Co<sub>5</sub>InAl<sub>4</sub> (101) surface [#123], t<sub>film</sub> = 11.1 Å
functional: DFT-PBEsol
magnetic moment: 0.19 μB/atom

FePt [C2/m], (100) surface, 4.3 Å film
functional: PBEsol+SOC
magnetic moment: 1.68 μB/atom

MnFeAl<sub>2</sub> (100) surface [#119], t<sub>film</sub> = 3.6 Å
functional: DFT (LDA)
magnetic moment: 0.82 μB/atom

TiVO4 [Imm2], (010) surface, 3.8 Å film
functional: DFT-PBEsol
remark: doubtful
magnetic moment: 0.12 μB/atom

Mg2Sc2MnS6, (110) film, about 10 Å thick (on the ordered crystal's own axes)
functional: mBEEF
magnetic moment: 0.45 μB/atom

FeCo<sub>4</sub>Ge, film with its surfaces parallel to the (100) planes, thickness: approx. 15 Å, indexing: ordered cell, substitution: Ni for outermost Co
functional: DFT-HSE06
magnetic moment: 1.50 μB/atom

Eu2H3Br [P-3m1], (11-20) surface, 5.9 Å film
functional: DFT-HSE06
magnetic moment: 2.33 μB/atom

MnTe [#216]
functional: DFT-r2SCAN
magnetic moment: 2.50 μB/atom

Ti3CoPd2 [P4/mmm]
functional: DFT-HSE06
magnetic moment: 0.54 μB/atom

CrCdO6I [P312], (11-20) surface, 10.2 Å film
functional: DFT-HSE06
remark: not the ground state
magnetic moment: 0.22 μB/atom

Pd3Ni [I4/mmm], (100) surface, 3.8 Å film
functional: DFT-PBEsol
magnetic moment: 0.49 μB/atom

Co3Cu [P4/mmm], (110) surface, 7.0 Å film
functional: DFT-HSE06
remark: doubtful: the cells may be in different spin or electronic states, so their differences needn't come from the stated change
magnetic moment: 1.46 μB/atom

monoclinic NiWO<sub>4</sub>
functional: vdW-DF
remark: not the ground state
magnetic moment: 0.33 μB/atom

Fe<sub>2</sub>Mo [#194]
functional: DFT-r2SCAN
magnetic moment: 1.79 μB/atom

LaUAs2 [P4/mmm]
functional: DFT-PBEsol
magnetic moment: 0.62 μB/atom

NbRu<sub>2</sub>Fe (110) surface [#123], t<sub>film</sub> = 8.8 Å
functional: mBEEF
magnetic moment: 1.03 μB/atom

VPd<sub>5</sub> (010) surface [#65], t<sub>film</sub> = 5.7 Å
functional: HISS
magnetic moment: 0.29 μB/atom

LiNbFeSn (110) surface [#216], t<sub>film</sub> = 8.6 Å
functional: r2SCAN+rVV10
magnetic moment: 0.25 μB/atom

CsTiTeSe [#9]
functional: DFT-HSE06
magnetic moment: 0.25 μB/atom

tetragonal Rh<sub>2</sub>CoSb
functional: PBEsol+SOC
magnetic moment: 0.51 μB/atom
lab value: saturation moment per atom = 0.65 μB (tetragonal D0_22 Heusler, single crystal, 2 K, magnetometry)

ScVAu<sub>4</sub> (110) surface [#123], t<sub>film</sub> = 9.7 Å
functional: DFT-r2SCAN
magnetic moment: 0.42 μB/atom

Mn<sub>3</sub>Al [#221]
functional: DFT (LDA)
magnetic moment: 1.03 μB/atom

Fe<sub>2</sub>P<sub>2</sub>O<sub>7</sub>, film with its surfaces parallel to the (010) planes, thickness ≈ 12 Å, Co substituted for the outermost Fe
functional: DFT-HSE06
magnetic moment: 0.67 μB/atom

Co<sub>3</sub>Cu<sub>2</sub>Al<sub>2</sub> (11-20) surface [#160], t<sub>film</sub> = 5.2 Å
functional: N12
magnetic moment: 0.64 μB/atom

Li2NiO2, (0001) film, about 10 Å thick, with Na for the outermost Li
functional: AM05
magnetic moment: 0.37 μB/atom

CoAu<sub>8</sub> (100) surface [#139], t<sub>film</sub> = 17.4 Å
functional: DFT-PBEsol
remark: not the ground state
magnetic moment: 0.20 μB/atom

HfNbMn<sub>2</sub> [#225]
functional: PBEsol+SOC
magnetic moment: 0.10 μB/atom

TiAu<sub>3</sub>Zn<sub>2</sub> (110) surface [#123], t<sub>film</sub> = 4.3 Å
functional: DFT-PBEsol
magnetic moment: 0.22 μB/atom

Ni7Ru [P-6m2]
functional: DFT-PBEsol
magnetic moment: 0.54 μB/atom

TlCrOsO<sub>6</sub> (11-20) surface [#149], t<sub>film</sub> = 5.1 Å
functional: HISS
magnetic moment: 0.11 μB/atom

Co<sub>8</sub>Pt<sub>3</sub> (100) surface [#12], t<sub>film</sub> = 3.9 Å
functional: DFT-r2SCAN
magnetic moment: 1.58 μB/atom

MnIr4 [I4/m], (001) surface, 3.8 Å film
functional: r2SCAN+SOC
remark: not the ground state; doubtful
magnetic moment: 0.65 μB/atom